Simulation summary

crystal  symmetry  case  functional  volume [Å³ per atom]  experimental value
HgZnSTe  I2₁2₁2₁, orthorhombic  ε_[001] = +0.75%, uniaxial  LDA  26  -
rhombohedral GeTe  -  -  PET-OMAD-S (machine-learned potential)  26  GeTe (Fm-3m): volume 26.81 Å³/atom (diffraction)
AlNbO₄  F4̄3m, cubic  -  PBE0-1/3  23  -
Al₃PSb₂  P3m1, trigonal  at p = 1.5 GPa  r²SCAN  26  -
Y₂PdZnO₆  R3̄, rhombohedral  -  r²SCAN  12  -
Al₂S₃  I4₁md, tetragonal  -  GGA-PBEsol  24  -
AgSbF6  R-3  at 12 GPa  HSE  12  AgSbF6 (Ia-3) at ambient pressure: volume 14.93 Å³/atom (diffraction)
K₂BaMoWO₈  R3m, rhombohedral  -  r²SCAN  17  -